First-principles data

Cs2KPb2Cl7 (I4/mmm)
functional: r2SCAN+rVV10
mean atomic volume: 36 A^3/atom

Cs3TlMg2Br8 (P-3m1)
functional: r2SCAN+rVV10
mean atomic volume: 39 A^3/atom

CrMnAlC (P-3m1)
functional: r²SCAN
mean atomic volume: 11 A^3/atom

KTl2InBr4 (P2/m)
functional: r2SCAN+rVV10
mean atomic volume: 36 A^3/atom

CsNaPaBr6 (P-31c)
functional: r2SCAN+rVV10
mean atomic volume: 42 A^3/atom

Ba4P2I (R-3m)
functional: r2SCAN+rVV10
mean atomic volume: 45 A^3/atom

PrPt3B (P4mm)
functional: r²SCAN
mean atomic volume: 17 A^3/atom
experimental value: volume = 16.15 Å³/atom (diffraction)

Y2Rh4GaGe3 (P-4m2)
functional: r²SCAN
mean atomic volume: 18 A^3/atom